Computed values

Pt4SiGe3 (space group Cm) was studied in HSE06, where its calculated band gap equals 0.00 eV. B2 C1 O1 (space group I-42d) (at p = 5 GPa) was studied in SCAN0, where its calculated band gap equals 5.31 eV. Within HSE06, Al1 Sn1 V6 (space group Pm-3) is found to have a calculated band gap of 0.00 eV. Cd5STe4 (space group R3m) was studied in DD-r2SCANH, where its calculated band gap equals 1.42 eV. Within PBEsol, Lu1 Na1 O6 P2 (space group R3) is found to have a calculated band gap of 1.18 eV. InAl4P3Bi2 (space group R3m) was studied in HSE06, where its calculated band gap equals 0.37 eV. Within DD-r2SCANH, Na2 O4 P1 Tl1 (space group Imm2) is found to have a calculated band gap of 6.16 eV. Cs1 Lu1 O2 (space group P63/mmc) (at the lattice parameters of RbLuO2) was studied in TASK, where its calculated band gap equals 3.98 eV. Within GAM, Ga2 In1 P3 (space group I-4m2) (at p = 8 GPa) is found to have a calculated band gap of 1.92 eV. Within revPBE0, K2 Pt1 S2 (space group Cmc21) is found to have a calculated band gap of 3.17 eV. S1 Se1 Si1 (space group C2/m) (at p = 2 GPa) was studied in rVV10, where its calculated band gap equals 1.49 eV. Cd1 Pb2 S3 (space group Immm) (biaxially strained by +1.5% in the (001) plane) was studied in HSE06, where its calculated band gap equals 1.15 eV. Ti2ZnGe3 (space group Amm2) was studied in PBEsol, where its calculated band gap equals 0.00 eV. Within MS-PBEl, Cd1 Ga1 S1 Sb1 (space group R3m) (-2.4% equibiaxial strain in (11-20), other strain components zero) is found to have a calculated band gap of 0.44 eV. Ag1 Lu1 O1 Se1 (space group P4/nmm) was studied in WC, where its calculated band gap equals 0.72 eV. K3 Rb3 S2 Se3 Te1 (space group R3) (ε_[1-100] = +0.75%, uniaxial) was studied in GLLB-SC, where its calculated band gap equals 2.28 eV. In experiments on unstrained Hf1 O3 Sr1 (cubic perovskite, Pm-3m), the band gap is 6.1 eV. Hf1 O3 Sr1 (space group R-3) (+2% equibiaxial strain in (0001), other strain components zero) was studied in TPSSh, where its calculated band gap equals 5.47 eV. Within HSE06, Cs2ThCl5I (space group I4mm) is found to have a calculated band gap of 5.14 eV. F6 Li2 Na1 Zn1 (space group Fm-3m) was studied in HSE06, where its calculated band gap equals 0.00 eV. As measured, B1 S1 (rhombohedral (r-B1 S1), R-3m) has an optical gap of 3.1 eV (powder, absorption onset at 400 nm, p-type, UV-vis absorption). B1 S1 (space group P-3m1) was studied in HSE06+D3(BJ), where its calculated band gap equals 3.02 eV. O4 Sn1 Ti1 (space group I-4m2) (biaxially strained by +4.5% in the (001) plane) was studied in HSE06, where its calculated band gap equals 3.67 eV. Co1 Pd1 Si1 (space group P4/nmm) was studied in PBEsol, where its calculated band gap equals 0.00 eV. Within DD-PBE0, Cs4 H4 S3 Te1 (space group Cm) is found to have a calculated band gap of 3.24 eV. C1 Ga1 Hf1 Nb1 (space group P63mc) was studied in r2SCAN, where its calculated band gap equals 0.00 eV. Within HSE06+D3(BJ), F2 Nb1 S2 (space group P-1) is found to have a calculated band gap of 2.65 eV. Zr8AgAuGa2 (space group P422) was studied in HSE06, where its calculated band gap equals 0.00 eV. Within LDA, CuSiAsS (space group R3m) is found to have a calculated band gap of 0.21 eV. Experimentally, Cd0.25Zn0.75S (alloy, P63mc) has a band gap of 3.2 eV (film, optical absorption). ordered Cd0.25Zn0.75S (space group Amm2) (+1.6% equibiaxial strain in (001), other strain components zero) was studied in MS1, where its calculated band gap equals 2.05 eV. Within DD-RSH-CAM, La1 S1 Se1 Tl1 (space group R3m) is found to have a calculated band gap of 2.68 eV. Within HSE12, As2 B4 In1 N3 (space group R3m) is found to have a calculated band gap of 0.00 eV. Within PBEsol+SOC, Fe1 Ge2 Mn1 Y1 (space group I-4m2) is found to have a calculated band gap of 0.00 eV. Within TPSS, As1 Rb1 S2 (space group Cc) (biaxially strained by +1% in the (010) plane) is found to have a calculated band gap of 2.15 eV.